| compound | symmetry | system | functional | remark | result | lab value |
|---|---|---|---|---|---|---|
| trigonal Hf1 N3 Zr2 | P-3m1, no. 164 | -1% biaxial strain in the (0001) plane | vdW-DF | - | average DOS within approximately ±0.4 eV of the Fermi level 0.325 states/eV per atom | - |
| SrBiNO2 | I4/mcm | - | PBEsol | doubtful | average DOS within approximately ±0.4 eV of the Fermi level 0.321 states/eV per atom | - |
| hexagonal Ca1 Co10 Mn1 | P6/mmm, no. 191 | on the lattice of CaTiCo10 | rev-vdW-DF2 | - | average DOS within approximately ±0.4 eV of the Fermi level 1.332 states/eV per atom; spin polarization near the Fermi level -67.44 %; largest single-site spin moment (m_max) 3.756 μB | - |
| tetragonal La2 Li2 Se10 Ti3 | I4/mmm, no. 139 | at 4 GPa | PBE | - | average DOS within approximately ±0.4 eV of the Fermi level 0.197 states/eV per atom | - |
| orthorhombic Al3 Co1 Ru2 | Pmmm, no. 47 | - | rev-vdW-DF2 | doubtful | average DOS within approximately ±0.4 eV of the Fermi level 0.653 states/eV per atom | - |
| L10 CoPt | P4/mmm, no. 123 | spins alternating (001) planes | r2SCAN | - | average DOS within approximately ±0.4 eV of the Fermi level 0.842 states/eV per atom; largest single-site spin moment (m_max) 2.175 μB | CoPt (P4/mmm): ordered moment 1.7 μB (for Co, on a powder) |
| CdI2-type FeI2 | - | -1% uniaxial strain along [11-20] | r²SCAN+rVV10 | - | average DOS within approximately ±0.4 eV of the Fermi level 0.750 states/eV per atom; largest single-site spin moment (m_max) 3.503 μB; strain energy 0.581 meV atom⁻¹; uniaxial stress σ (positive in tension) -0.587 GPa | unstrained FeI2 (P-3m1): ordered moment 3.7 μB (for Fe) |
| hexagonal Mo2 Re1 S8 W1 | P-6m2, no. 187 | - | PBE+D3(BJ) | - | average DOS within approximately ±0.4 eV of the Fermi level 0.254 states/eV per atom | - |
| hexagonal Se3 W1 | P6/mmm, no. 191 | - | LAK | - | average DOS within approximately ±0.4 eV of the Fermi level 0.643 states/eV per atom | - |
| monoclinic Nb6C5 | - | - | LDA (VWN) | - | average DOS within approximately ±0.4 eV of the Fermi level 0.341 states/eV per atom | - |
| GaB5P3As3 | P3m1 | +1.5% uniaxial strain along [0001], other dimensions held | WC | - | average DOS within approximately ±0.4 eV of the Fermi level 0.185 states/eV per atom | - |
| tetragonal Cu1 Mn1 Sb1 | I-4m2, no. 119 | - | PBEsol | - | average DOS within approximately ±0.4 eV of the Fermi level 0.383 states/eV per atom; largest single-site spin moment (m_max) 3.800 μB | Cu1 Mn1 Sb1 (cubic half-Heusler, F-43m): ordered moment 3.95 μB (for Mn) |
| RuPtCu2Al8 | C2 | - | r2SCAN | - | average DOS within approximately ±0.4 eV of the Fermi level 0.418 states/eV per atom | - |
| orthorhombic Ag1 In1 O4 Sn1 | Pmc21, no. 26 | - | PBEsol | - | average DOS within approximately ±0.4 eV of the Fermi level 0.042 states/eV per atom | - |
| CoPdNi2Si8 | Cm | at 3 GPa | r2SCAN | - | average DOS within approximately ±0.4 eV of the Fermi level 0.177 states/eV per atom | - |
| trigonal B6 N1 Sb5 | P3m1, no. 156 | - | AM05 | - | average DOS within approximately ±0.4 eV of the Fermi level 0.102 states/eV per atom | - |
| monoclinic Mo4 Se3 Te5 | Pm, no. 6 | at 8 GPa | LDA | doubtful: the average over energy may be far from the value at the Fermi level itself, and can even change the other way | average DOS within approximately ±0.4 eV of the Fermi level 0.344 states/eV per atom | - |
| TaWMo2Si8 | I-4m2 | - | PBEsol | - | average DOS within approximately ±0.4 eV of the Fermi level 0.244 states/eV per atom | - |
| rock-salt VO | Fm-3m | -1.5% biaxial strain in the (110) plane | AM05 | - | average DOS within approximately ±0.4 eV of the Fermi level 0.732 states/eV per atom; largest single-site spin moment (m_max) 1.613 μB | - |
| rhombohedral Fe1 Li2 Ni3 O8 | R-3m, no. 166 | +2.25% biaxial strain in the (0001) plane | LDA | - | average DOS within approximately ±0.4 eV of the Fermi level 0.487 states/eV per atom; spin polarization near the Fermi level -53.09 %; largest single-site spin moment (m_max) 1.182 μB; strain energy 7.365 meV atom⁻¹; average in-plane stress (tensile positive) 6.119 GPa | - |
| TiTaNb5Ru7 | Amm2 | - | r2SCAN | - | average DOS within approximately ±0.4 eV of the Fermi level 0.755 states/eV per atom | - |
| PbSi5C3Ge3 | P3m1 | +2.25% uniaxial strain along [1-100], other dimensions held | GFN1-xTB (tight binding) | - | average DOS within approximately ±0.4 eV of the Fermi level 0.107 states/eV per atom; strain energy 4.279 meV atom⁻¹; uniaxial stress σ (positive in tension) 3.356 GPa | - |
| orthorhombic Ge2 Ti1 Zr1 | Pmmn, no. 59 | - | PBE | - | average DOS within approximately ±0.4 eV of the Fermi level 0.461 states/eV per atom | - |
| monoclinic C3 Si2 Sn1 | Cm, no. 8 | on the lattice of GeSi2C3 | optB88-vdW | - | average DOS within approximately ±0.4 eV of the Fermi level 0.277 states/eV per atom | - |